Calculated properties

When MgIn2ZnSn2 (Ibam) is calculated with PET-OMat-S (machine-learned potential), the frequency of the lowest Γ-point optical mode (negative values denote imaginary frequencies) is 17.80 cm^-1. We ran MACE-MPA-0 (machine-learned potential) on Ca2ZnO3 (Immm) and found that its frequency of the lowest Γ-point optical mode (negative values denote imaginary frequencies) is -120.8 cm^-1. When C48H20Cl4 (P-1) is calculated with DD-r2SCANH, the computed minimum direct energy gap is 3.511 eV. When Li2MgI4 (Cmmm) is calculated with LAK, the electron effective mass m* is 0.45 m_e. When Ba4Ir2AuZn (P-6m2) is calculated with hybrid DFT (HSE06), the N(E) within ~0.2 eV of EF is 0.606 states/eV per atom. When BaCaZn2Sn2 (Imm2) (at 4 GPa) is calculated with DFT (r2SCAN), the V/N is 26.3 Å3/atom. We ran DFT (r2SCAN) on VMo2NbO8 (P2/m) and found that its a is 4.825 Å, its b lattice parameter is 2.798 Å, its c is 9.646 Å, its volumetric mass density is 5.914 g/cm³, its ⟨dNN⟩ is 1.958 Å and its lattice angle β of the conventional cell is 90.63 degrees. We ran GLLB-SC on β-PbO (Pbcm) (at 4 GPa) (remark: doubtful) and found that its hole effective mass (harmonic mean over directions) is 1.507 m_e. We ran hybrid DFT (HSE06) on SnSiC4P8 (P-43m) and found that its computed E_gap is 0.00 eV. When CIN (R3m) (at 2 GPa) is calculated with HSE06+D3, the computed minimum direct energy gap is 5.608 eV and the hole effective mass (harmonic mean over directions) is 2.074 m_e. When Mg3ZnPb2S4Se2 (P1) is calculated with DFT (r2SCAN), the hole effective mass (harmonic mean over directions) is 1.421 m_e. When Ti2AlC (R3m) (on the lattice of Ti2GaC) is calculated with DFT (PBEsol), the N(E) within ~0.2 eV of EF is 0.330 states/eV per atom and the Fermi-surface average of vF is 4.271 10⁵ m/s. When Hf6Al2PN (C2/m) is calculated with DFT (PBEsol), the V/N is 17.8 Å3/atom. We ran HSE06+D3 on Te2Se (R3m) and found that its computed minimum direct energy gap is 1.096 eV. When CsCrTe2 (R3m) (+0.5% biaxial strain in the (0001) plane) is calculated with DFT (PBEsol), the electron effective mass m* is 0.33 m_e. When BaMgAg2Au3 (C2) is calculated with MACE-MPA-0 (machine-learned potential), the heat of formation is -0.44 eV per atom. When alpha-O (started as C2/c) is calculated with r2SCAN+D3(BJ) (remark: doubtful), the ⟨dNN⟩ is 1.205 Å, the a is 4.175 Å, the b lattice parameter is 5.348 Å, the c is 3.389 Å and the minimum nearest-neighbour distance for O is 1.205 Å. When Cd5ZnS2Te4 (P3m1) is calculated with r2SCANh, the V/N is 30.5 Å3/atom. When La4AgS7 (C2/m) (+1.2% biaxial strain in the (010) plane) is calculated with DFT (PBEsol), the V/N is 24.4 Å3/atom. We ran PET-MAD-S 1.6 (machine-learned potential) on RbNaAg2Te2 (P-3m1) and found that its V/N is 29.9 Å3/atom. We ran BEEF-vdW on chalcopyrite CuInS2 (I-42d) (remark: doubtful: the gap is so narrow that the bands may be crossed or inverted) and found that its computed minimum direct energy gap is 0.027 eV. When CuInS2 (I-42d) is measured, the band gap is 1.5 eV (optical absorption and thermoreflectance). We ran PET-OMat-S (machine-learned potential) on NaGaTe2 (P-4m2) (+0.5% biaxial strain in the (001) plane) and found that its V/N is 35.7 Å3/atom. When Sr2RhCoSi2 (P-4m2) (+2.4% biaxial strain in the (001) plane) is calculated with TM, the N(E) within ~0.2 eV of EF is 0.586 states/eV per atom. We ran BEEF-vdW on AuAg (Pm-3m) (remark: doubtful) and found that its Fermi-surface average of vF is 11.79 10⁵ m/s.